First-principles data

Crystal	Symmetry	Case	experiment	Functional	Remark	Result
MnCu4In	F-43m	-	MnCu4In (P63mc): ordered moment 4.5 μB (for Mn, at 22 K, by neutron diffraction)	LDA+SOC	-	density of states within about 0.2 eV of the Fermi energy 0.358 states/eV per atom; highest spin moment of any atom 3.653 Bohr magnetons; maximum absolute m_orb over all atomic sites 0.013 Bohr magnetons
CaLa2InS	P4/mmm	-	-	DFT-HSE06	-	B_0 50 GPa
tetragonal CdS3Zn2	#119	-	-	MN12-L	-	calculated band gap E_g 1.98 eV
orthorhombic ordered W1.5Mo0.5Ru	#65	-	-	DFT-r2SCAN	-	ρ_calc 15.50 g/cm3; mean nearest-neighbour distance 2.647 Å; lattice parameter along the a axis 4.407 Å; lattice parameter b 13.47 Å; c-axis length 3.066 Å; average distance from the W site to its first coordination shell 2.777 Å
tetragonal InNb5	#123	+2.4% (001) biaxial strain	-	DFT-PBEsol	-	frequency of the lowest Γ-point optical mode (negative values denote imaginary frequencies) 91.32 1/cm
monoclinic ordered Mg0.25Zn0.75S0.25Te0.75	#6	-	-	DFT-PBEsol	-	calculated band gap E_g 0.54 eV
Mg2Al2Te4Se	P-3m1	+1% uniaxial strain along [1-100]	-	r2SCAN+rVV10	-	volume per atom 28.6 Å³/atom
rhombohedral zirconium monoarsenide	#160	-	-	HSEsol	-	density of states within about 0.2 eV of the Fermi energy 0.163 states/eV per atom; average v_F 3.254 10⁵ m/s
NbRuFe4	F-43m	-	-	WC	-	density of states within about 0.2 eV of the Fermi energy 1.325 states/eV per atom; spin polarisation of the electronic states near the Fermi level -21.62 %; highest spin moment of any atom 2.045 Bohr magnetons
AlGa3Sb2As2	P3m1	at 4 GPa	-	SevenNet-l3i5 (machine-learned potential)	-	volume per atom 25.0 Å³/atom
Pb4S2SeTe	I-4m2	at 1 GPa	-	DFT-HSE06	-	volume per atom 28.9 Å³/atom
L12 Pt3In	Pm-3m	+2.4% uniaxial strain along [001]	unstrained Pt3In (yixunite, Pm-3m): density 18.33 g/cm³ (given as specific gravity)	DFT-r2SCAN	-	ρ_calc 17.86 g/cm3; mean nearest-neighbour distance 2.814 Å; shortest bond length from In to its first coordination sphere 2.814 Å; first-shell In bond distance (max.) 2.861 Å; ⟨ε_⊥⟩ -0.854 %
Cu3C	P6322	-	-	DFT-r2SCAN	without LO-TO splitting	ω_max(Γ) 619 1/cm
orthorhombic HfMn3Ti2V6	#71	-3.6% (001) biaxial strain	-	DFT-r2SCAN	without LO-TO splitting	ω_max(Γ) 326 1/cm
tetragonal AlBaSnZn2	#107	-	-	SevenNet-0 (machine-learned potential)	doubtful: it relaxed to a cell whose proportions differ from the given one's by over 8%	heat of formation -0.37 eV per atom
cubic Ru2Si	#225	at 12 GPa	-	DFT-PBEsol	without LO-TO splitting	ω_max(Γ) 437 1/cm
TlKHgTe	F-43m	-	-	AM05	-	volume per atom 31.9 Å³/atom
rhombohedral Cd4S5Te2Zn3	#160	-1% (0001) biaxial strain	-	Stillinger-Weber (force field)	-	total energy per atom referenced to zero strain 2.481 meV per atom; mean in-plane stress (negative in compression) -1.634 GPa
monoclinic Al4As4GaInP2	#8	biaxially strained by +3% in the (100) plane, cell otherwise fixed	-	LC-ωPBE	-	calculated band gap E_g 6.36 eV
orthorhombic ordered FrCs3Te1.5Se0.5	#42	-	-	DD-RSH-CAM	-	calculated band gap E_g 3.45 eV
Ba2LiAuAs2	P-6m2	-	-	DFT-PBEsol	-	frequency of the lowest Γ-point optical mode (negative values denote imaginary frequencies) 63.31 1/cm
cubic Ni3Sb	#221	-	-	DFT (LDA)	-	density of states within about 0.2 eV of the Fermi energy 0.850 states/eV per atom; average v_F 2.866 10⁵ m/s; isotropically averaged Drude plasma energy 4.311 eV; directionally averaged resistivity–mean free path product 8.256 10⁻¹⁶ Ω m²
triclinic O8W3Zr	#1	-	-	rSCAN	-	density of states within about 0.4 eV of the Fermi energy 0.353 states/eV per atom
tetragonal Cs2I4Se	#139	+3% (001) biaxial strain	-	DFT-PBEsol	-	frequency of the lowest Γ-point optical mode (negative values denote imaginary frequencies) 16.01 1/cm; ⟨ε_∞⟩ 3.791; mean long-wavelength refractive index 1.947